When Rb2Au6SnSi (R3m) is calculated with DFT (r2SCAN), the lattice constant a is 6.965 Å, the lattice constant c is 18.31 Å, the density is 9.710 g/cm³ and the mean distance to the nearest neighbour is 2.714 Å. When AuIn<sub>2</sub> (Pnma) is calculated with DFT (r2SCAN), the lattice constant a is 7.520 Å, the lattice constant b is 4.175 Å, the lattice constant c is 8.617 Å, the density is 10.47 g/cm³, the mean distance to the nearest neighbour is 2.823 Å and the shortest distance from In to its first shell of neighbours is 2.750 Å. Measurements on AuIn2 (Fm-3m) find a density of 10.3 g/cm³. We ran DFT (r2SCAN) on ferruccite (sodium borofluoride) and found that its lattice constant a is 6.732 Å, its lattice constant b is 6.052 Å, its lattice constant c is 6.729 Å, its density is 2.660 g/cm³ and its mean distance to the nearest neighbour is 1.549 Å. Experimentally, it has a = 6.842, b = 6.272, c = 6.795 Å (293 K, synchrotron powder XRD, on the paper's own axes) and a density of 2.4 g/cm³ (ferruccite). We ran DFT (r2SCAN) on C<sub>5</sub>STi<sub>6</sub> (C2/m) (3 GPa) and found that its lattice constant a is 5.434 Å, its lattice constant b is 9.394 Å, its lattice constant c is 5.411 Å, its density is 4.844 g/cm³, its mean distance to the nearest neighbour is 2.120 Å and its shortest distance from Ti to its first shell of neighbours is 2.068 Å. When B<sub>3</sub>Cr<sub>5</sub> (I4/mcm) (12 GPa) is calculated with DFT (r2SCAN), the lattice constant a is 5.347 Å, the lattice constant c is 9.741 Å, the density is 6.975 g/cm³, the mean distance to the nearest neighbour is 2.054 Å, the shortest distance from Cr to its first shell of neighbours is 2.122 Å and the longest distance from Cr to its first shell of neighbours is 2.225 Å. When B3Cr5 (I4/mcm) at ambient pressure is measured, a = 5.478, c = 10.092 Å (powder, X-ray diffraction). When CuAlTe<sub>2</sub> (copper aluminium ditelluride) (Fdd2) is calculated with hybrid DFT (HSE06), the lattice constant a is 8.583 Å, the lattice constant b is 8.587 Å, the lattice constant c is 12.00 Å, the density is 5.191 g/cm³ and the mean distance to the nearest neighbour is 2.612 Å. In the lab, CuAlTe2 (chalcopyrite, I-42d) shows a density of 5.5 g/cm³. We ran DFT (r2SCAN) on Ge<sub>2</sub>NiPdPt<sub>2</sub> (P3m1) (+1.5% uniaxial strain parallel to [1-100]) and found that its lattice constant a is 4.046 Å, its lattice constant c is 6.469 Å, its density is 12.83 g/cm³, its mean distance to the nearest neighbour is 2.450 Å, its shortest distance from Pt to its first shell of neighbours is 2.474 Å and its longest distance from Pt to its first shell of neighbours is 3.021 Å. We ran DFT (r2SCAN) on BiPd<sub>5</sub> (Cmme) (+1.5% uniaxial strain parallel to [100]) and found that its lattice constant a is 5.817 Å, its lattice constant b is 7.812 Å, its lattice constant c is 8.675 Å, its density is 12.48 g/cm³, its mean distance to the nearest neighbour is 2.801 Å and its shortest distance from Pd to its first shell of neighbours is 2.782 Å. We ran DFT-PBEsol on CrFe<sub>3</sub>Ta<sub>4</sub> (I4/mmm) and found that its lattice constant a is 4.282 Å, its lattice constant c is 24.30 Å, its density is 14.06 g/cm³ and its mean distance to the nearest neighbour is 2.620 Å. We ran DFT (r2SCAN) on Cu3Se2 (R32) and found that its lattice constant a is 6.263 Å, its lattice constant c is 7.421 Å, its density is 6.888 g/cm³, its mean distance to the nearest neighbour is 2.458 Å, its shortest distance from Se to its first shell of neighbours is 2.458 Å and its longest distance from Se to its first shell of neighbours is 2.508 Å. As measured, Cu3Se2 (umangite, P-421m) has a density of 6.59 g/cm³ (calculated from unit cell, X-ray cell). We ran DFT (r2SCAN) on Ag2InBi3 (Amm2) (+1% biaxial strain in the (001) plane) and found that its lattice constant a is 3.481 Å, its lattice constant b is 5.146 Å, its lattice constant c is 17.97 Å, its density is 9.880 g/cm³, its mean distance to the nearest neighbour is 2.997 Å and its shortest distance from Bi to its first shell of neighbours is 3.026 Å. When CdCu<sub>2</sub>SeSnTe<sub>3</sub> (Ama2) is calculated with DFT (r2SCAN), the lattice constant a is 8.719 Å, the lattice constant b is 8.697 Å, the lattice constant c is 12.17 Å, the density is 5.904 g/cm³ and the mean distance to the nearest neighbour is 2.562 Å. When InMoO<sub>4</sub> (P-3m1) is calculated with hybrid DFT (HSE06), the lattice constant a is 5.863 Å, the lattice constant c is 7.539 Å, the density is 4.065 g/cm³ and the mean distance to the nearest neighbour is 1.883 Å. When Mg2SnHg2S5 (R3m) (at 12 GPa) is calculated with DFT (r2SCAN), the lattice constant a is 3.686 Å, the lattice constant c is 45.93 Å, the density is 6.719 g/cm³, the mean distance to the nearest neighbour is 2.582 Å, the shortest distance from S to its first shell of neighbours is 2.504 Å and the longest distance from S to its first shell of neighbours is 2.754 Å. When AgAu (Pmma) is calculated with DFT (r2SCAN), the lattice constant a is 4.814 Å, the lattice constant b is 2.855 Å, the lattice constant c is 5.078 Å, the density is 14.51 g/cm³ and the mean distance to the nearest neighbour is 2.855 Å. We ran DFT (r2SCAN) on CuNbMo14 (Cmmm) (at 6 GPa) and found that its lattice constant a is 6.262 Å, its lattice constant b is 8.848 Å, its lattice constant c is 8.826 Å, its density is 10.18 g/cm³, its mean distance to the nearest neighbour is 2.685 Å and its shortest distance from Mo to its first shell of neighbours is 2.674 Å.